Compound	Symmetry	System	Theory	Remark	Volume [Å³/atom]	lab value
LaLu3Te4F4	Imm2	-	PBEsol	-	21	-
TiZr5C3	R3	-	HSE06	-	17	-
Ni3SbSn2	P6/mmm	-	PBEsol	-	17	-
WPtRh	P4/nmm	-	HSE06	-	15	-
Mg4Zn3Ga	P4/mmm	-	PBEsol	-	18	-
Rb5TlC2O6F2	Pm	-	HSE06	-	20	-
CsH2P	Cm	-	LDA	-	20	-
Nb4Mo3Pt	Pmmm	biaxially strained by +1.5% in the (001) plane	r2SCAN	-	17	-
GeSi3	I-42d	-1.5% [100] uniaxial strain	Tersoff (force field)	-	21	-
Ba2SnPbO6	C2/m	-	HSE06	-	15	-
Sr3HgF8	Pm-3m	-	PBEsol	-	16	-
Ge	Cmcm	-	rVV10	-	21	Ge (Fd-3m): volume = 22.63 Å³/atom (298 K, diffraction)
BaSrYAsO6	F-43m	-	r2SCAN	-	13	-
MnCoIrSn	Pmmm	-	r2SCAN	doubtful: it relaxed to a cell whose proportions differ from the given one's by over 8%	15	-
chalcopyrite ZnGeAs2	-	-	r2SCAN	-	23	volume = 22.40 Å³/atom (diffraction)
VRhCo4	F-43m	-	r²SCAN+rVV10	doubtful	12	-
Nb4Mo	I4/m	-	AM05	-	17	-
Au2ZnGeTe2Se2	P1	-	PET-MAD-S 1.6 (machine-learned potential)	-	27	-
Ca3Sn2PbTe6	C2/m	biaxially strained by +0.5% in the (001) plane	HSE06	-	33	-
RbBrF2	R-3m	-0.75% biaxial strain in the (0001) plane	vdW-DF3-opt1	-	26	-
BeOsSn	I4mm	-	TM	-	14	-
ReWSe2Te2	P3m1	-	r²SCAN+rVV10	-	23	-
RbNaCdSnS4	I-4	-	r2SCAN	-	28	-
Ba3GeO	Imma	-	HSEsol+SOC	-	30	-
In3GaP2Sb2	C2/m	-	HSE06	-	23	-
RuRh5	Cmmm	-	r²SCAN+rVV10	-	14	-
TaNi2Si3	P-4m2	-	HISS	-	14	-
K2LiI2Br	Immm	-	r2SCAN	-	37	-
Sr2CoPdN	P4/mmm	-	SG4	-	20	-
Cd2HgS2Se	Imm2	-	PET-OMAD-S (machine-learned potential)	-	26	-
In2GaAlN4	R3m	-	PBEsol+D3	-	13	-
4H-SnS2	P63mc	-3.6% [11-20] uniaxial strain	PET-OMat-S+D3(BJ) (machine-learned potential)	-	22	-